Computed values

With rev-vdW-DF2, we obtain for Ge2SbGaTe5 (space group P3m1) (-0.5% biaxial strain in the (0001) plane) a V/N of 28.2 Å3/atom.

Calculations on tetragonal NiCu2Zn (space group #123) with PBE yield a lattice parameter along the a axis of 3.601 angstrom, a cell parameter along the c axis of 3.706 angstrom, a mass density of 8.676 g cm⁻³ and a mean nearest-neighbour distance of 2.547 angstrom. Experimentally, NiCu2Zn (P4/mmm) has a = 3.635, c = 3.635 Å (diffraction).

With LDA, we obtain for hexagonal Sn3P4 (space group #176) a Voigt–Reuss–Hill shear modulus of 13.90 GPa, an E_VRH of 37.75 GPa, a second-order elastic constant C11 of 60.80 GPa, a second-order elastic constant C12 of 38.49 GPa, a second-order elastic constant C13 of 29.24 GPa and a second-order elastic constant C33 of 86.40 GPa.

With PBE+D4, we obtain for zinc-blende CdSe (space group F-43m) (+1.5% biaxial strain in the (111) plane) (remark: without LO-TO splitting) a top zone-centre optical mode of 165 1/cm. In the lab, unstrained CdSe (zincblende, F-43m) shows a zone-centre TO phonon of 169 cm⁻¹ (300 K).

With PBEsol, we obtain for cubic MgTi2O4 (space group #227) (biaxially strained by +1% in the (001) plane) a DOS within ~0.4 eV of EF of 0.576 states/eV per atom, a spin polarisation near the Fermi level of 6.97 % and a largest on-site spin moment of 0.129 μB.

Calculations on monoclinic Pb3Sn2TiO9 (space group #6) with PW91 yield a hole conductivity effective mass (directional harmonic mean) of 0.825 m_0.

Calculations on tetragonal LaYAl2O6 (space group #121) with WC yield a me* of 0.65 m_0.

With PBE+U, we obtain for monoclinic BaCuNiF7 (space group #5) a formation energy from the elements of -2.68 eV/atom.

Calculations on rhombohedral Cd6Mg2S3Se5 (space group #160) with PBEsol yield a formation energy from the elements of -0.70 eV/atom.

With r2SCAN, we obtain for a two-dimensional crystal of gallium(II) telluride an ionization potential of 5.52 eV.

With r2SCAN, we obtain for monoclinic Li2TaNbO6 (space group #5) (biaxially strained by +1% in the (100) plane) a V/N of 12.2 Å3/atom.

Calculations on hexagonal manganese(II) telluride (space group #194) with LDA yield a lattice parameter along the a axis of 3.973 angstrom, a cell parameter along the c axis of 5.096 angstrom, a mass density of 8.704 g cm⁻³ and a mean nearest-neighbour distance of 2.586 angstrom. When MnTe (α, NiAs type, P63/mmc) is measured, the density is 6.14 g/cm³ (from older lattice constants, X-ray lattice constants).